compound, symmetry, system, functional, remark, result, measured
Fe₂Ga₂S₅, "P3̄m1, #164", "uniaxial strain ∥ [112̄0]: +2.4%, transverse dimensions constant", PBEsol+DMFT, not the ground state, largest long-lived d-shell local moment in the paramagnetic state 3.780 μB; instantaneous d-shell moment (maximum over sites) 3.815 μB, -
Na2Ga2O2SSe, Pm, +1% biaxial strain in the (001) plane, DFT-r2SCAN, -, min. optical phonon freq. at Γ (imag. as negative) 76.48 cm-1; ⟨ε∞⟩ 3.712; static refractive index n(0) averaged over directions 1.927, -
ZrSi2C3, Imm2, -, DFT-PBEsol, doubtful: the gap is so narrow that the bands may be inverted, direction-averaged hole mass mh (harmonic mean) 0.788 m_e, -
Mg3ZnO4, Pmmm, -1.2% biaxial strain in the (001) plane, DFT-HSE06, -, computed band gap 4.96 eV, -
K₄ZnSb₂, "R3̄m, #166", biaxially strained by -2% in the (101̄0) plane, vdW-DF-cx, -, computed band gap 0.99 eV, -
BaSrS₂O₆, "R3̄, #148", -, DFT-PBEsol, without LO-TO splitting, highest-frequency Γ mode without LO–TO splitting 936 cm-1, -
InGaAl2P3Sb, Cm, -, DFT-PBEsol, -, average volume per atom 23.4 A^3/atom, -
1T-PdSe2, P-3m1, at 5 GPa, DFT-PBEsol, -, unit-cell parameter a 3.703 Å; lattice parameter c 4.580 Å; theoretical density 8.072 g/cc; mean distance to the closest neighbouring atom 2.494 Å; minimum distance from Pd to its nearest neighbors 2.494 Å; longest Pd–neighbour distance in the first coordination sphere 2.494 Å, "PdSe2 (distorted pyrite-type orthorhombic, Pbca) at ambient pressure: density = 6.77 g/cm³"
La₂O₂Se, "I4/mmm, #139", -, DFT-PBEsol, without LO-TO splitting, highest-frequency Γ mode without LO–TO splitting 451 cm-1, -
BeAg₂I₄, "I4̄2m, #121", -, DFT-HSE06, -, computed band gap 3.58 eV, -
SnF₄, "I4̄3m, #217", -, HSE06+D3, without LO-TO splitting, highest-frequency Γ mode without LO–TO splitting 613 cm-1, -
Mg₂Cd₃Se₂Te₃, "Imm2, #44", P = 2 GPa, DFT-PBEsol, doubtful, ⟨ε∞⟩ 6.965; static refractive index n(0) averaged over directions 2.639, -
Sr₃Ti₂ZrO₉, "P3̄m1, #164", -, r²SCAN+rVV10, -, direction-averaged hole mass mh (harmonic mean) 1.202 m_e, -
In4N3P, P3m1, -, DFT-PBEsol, -, electronic DOS in a window of about ±0.2 eV centered on the Fermi energy 0.108 states/eV per atom, -
InGa₃AlN₅, "R3m, #160", biaxially strained by -0.8% in the (0001) plane, DFT-r2SCAN, -, min. optical phonon freq. at Γ (imag. as negative) 68.21 cm-1, -
BaPdSb, "P6̄m2, #187", -, DFT-r2SCAN, -, resistivity–mean free path product in the basal plane 13.96 10⁻¹⁶ Ω m²; (ρλ)_c 78.54 10⁻¹⁶ Ω m², -
BeZnPbTe₃, "Cc, #9", -, BLYP, doubtful: it includes the strain energy of another functional's geometry, heat of formation -0.38 eV atom⁻¹, -
NiPd₂Zn, "Fm3̄m, #225", -, optB88-vdW, -, computed band gap 0.00 eV, -
In2GaBSb4, Pmm2, -, DFT-PBEsol, -, min. optical phonon freq. at Γ (imag. as negative) 39.84 cm-1, -
Sb₂Se₃, "C2/m, #12", -, PET-MAD-S 1.6+D3(BJ) (machine-learned potential), -, average volume per atom 27.1 A^3/atom, Sb2Se3 (Pnma): volume = 26.92 Å³/atom (diffraction)
Pb6CdTe7, I4/mmm, -, r²SCAN-L, -, average volume per atom 34.3 A^3/atom, -
SrAg₃Ga₂, "P6/mmm, #191", -, r²SCAN+SOC, -, computed band gap 0.00 eV, -
InGeGaTe₃, "C2, #5", -, r²SCAN+rVV10, -, computed band gap 0.00 eV, -
LiNa₂BiBr₆, "R3, #146", -, DFT-r2SCAN, without LO-TO splitting, highest-frequency Γ mode without LO–TO splitting 219 cm-1, -
MoB₃, "C2/m, #12", -, DFT (LDA), -, electronic DOS in a window of about ±0.2 eV centered on the Fermi energy 0.309 states/eV per atom, -
SrAcInO₄, "I4mm, #107", -, DFT-PBEsol, without LO-TO splitting, highest-frequency Γ mode without LO–TO splitting 681 cm-1, -
Mg₃Zn₂O₅, "I4/mmm, #139", -, DFT-HSE06, -, computed direct band gap 4.871 eV, -
TaIrCuAl, "F4̄3m, #216", -, DFT-PBEsol, doubtful: the gap is so narrow that the bands may be crossed or inverted, computed band gap 0.12 eV, -
TiNiIn, "P6₃/mmc, #194", -, DFT-r2SCAN, -, "electronic DOS in a window of about ±0.2 eV centered on the Fermi energy 0.706 states/eV per atom; orientationally averaged unscreened plasma frequency 4.649 eV; bare in-plane plasma frequency ωp,ab 2.833 eV; ωp ∥ c 6.985 eV; direction-averaged ρλ 10.10 10⁻¹⁶ Ω m²; resistivity–mean free path product in the basal plane 24.33 10⁻¹⁶ Ω m²", -
Ge₃TeSe₈, "R3̄m, #166", -, r²SCAN+rVV10, -, theoretical density 5.610 g/cc; mean distance to the closest neighbouring atom 2.598 Å; unit-cell parameter a 7.351 Å; lattice parameter c 18.54 Å; average of the 6 shortest interatomic distances from the Ge site 2.586 Å, -
double perovskite Sr2AlTaO6, Fm-3m, +1% biaxial strain in the (110) plane, r²SCANh, -, computed direct band gap 4.929 eV, -
Ba₂SrCu₃O₆, "C2/m, #12", -, DFT-r2SCAN, -, unit-cell parameter a 9.313 Å; b-axis lattice constant 5.585 Å; lattice parameter c 6.682 Å; theoretical density 6.212 g/cc; mean distance to the closest neighbouring atom 2.145 Å; lattice angle β of the conventional cell 93.38 deg, -